First-principles data

ordered W0.5Mo0.5S2 (space group P-6m2, No. 187) was studied in rev-vdW-DF2, where its G_Hill equals 41.90 GPa, its aggregate Young's modulus Y (VRH) equals 101.6 GPa, its C11 equals 233.6 GPa, its C12 equals 54.75 GPa and its C13 equals 11.00 GPa.

Ru2CSi (space group P2_1, No. 4) was studied in MACE-MPA-0 (machine-learned potential), where its G_Hill equals 65.37 GPa and its aggregate Young's modulus Y (VRH) equals 171.2 GPa.

Within rev-vdW-DF2, intermetallic Ru2NiAl3 (space group Pmmm, No. 47) (remark: doubtful: it includes the strain energy of another functional's geometry) is found to have a heat of formation of -0.71 eV/atom.

bcc V was studied in DFT-r2SCAN, where its atomic volume equals 13.5 A^3/atom. Measurements on V (Im-3m) find a volume of 13.82 Å³/atom (diffraction).